Calculated properties

Crystal & Space group & System & Functional & Remark & Result & experimental value \\
\hline
pyrochlore O$_7$Sc$_2$Si$_2$ & Fd$\bar{3}$m & under 8 GPa pressure & vdW-DF & - & volume 9.3 Å³ per atom & O7Sc2Si2 (C2/m) at ambient pressure: volume 11.47 Å³/atom (diffraction) \\
Al$_5$CuRh$_4$ & P4/mmm & - & PBEsol & - & energy of formation -0.92 eV per atom & - \\
MoTa4NbC6 & P3m1 & - & PET-MAD-S 1.6 (machine-learned potential) & - & bulk modulus 261 GPa & - \\
Sn2PbTe3 & P6322 & - & PET-OMat-S (machine-learned potential) & - & energy of formation -0.30 eV per atom & - \\
Cl$_4$Ti & I$\bar{4}$2m & - & HSE06+D3 & - & computed band gap 4.75 eV & - \\
C$_4$Mo$_2$SiZr & P3m1 & +0.5% equibiaxial strain in (10$\bar{1}$0) & r²SCAN & - & lattice constant c 10.18 Å; density 5.752 g/cm³; mean distance to the nearest neighbour 1.985 Å; shortest distance from Si to its first shell of neighbours 1.865 Å; longest distance from Si to its first shell of neighbours 2.046 Å; strain normal to the (10-10) plane -0.435 % & - \\
LaY2NC2 & P-3m1 & -2% biaxial strain in the (0001) plane & PBEsol & - & lowest optical phonon at the zone centre (negative if imaginary) 107.8 cm⁻¹ & - \\
MgLa3Y2 & P4/mmm & +1.5% uniaxial strain along [110], other dimensions held & PBEsol & - & density of states within about 0.2 eV of the Fermi level 1.440 states/eV per atom; energy relative to the unstrained cell 1.208 meV/atom; uniaxial stress, positive in tension 0.771 GPa & - \\
SnTi$_2$ & I4/mmm & - & N12 & - & lowest optical phonon at the zone centre (negative if imaginary) 197.9 cm⁻¹ & - \\
Ba$_2$Ge$_4$Ni$_2$SbSn & Amm2 & - & r²SCAN & - & density 6.905 g/cm³; mean distance to the nearest neighbour 2.684 Å; lattice constant a 6.563 Å; lattice constant b 6.549 Å; lattice constant c 10.33 Å; mean distance from the Ni site to its 5 nearest neighbours 2.498 Å & - \\
LiPSr & P$\bar{6}$m2 & -2.4% equibiaxial strain in (11$\bar{2}$0) & HSE06 & without LO-TO splitting & top optical phonon 459 cm⁻¹ & - \\
Cl$_6$Cs$_2$FeNa double perovskite & Fm$\bar{3}$m & - & r²SCAN & - & net moment 0.50 μB per atom & - \\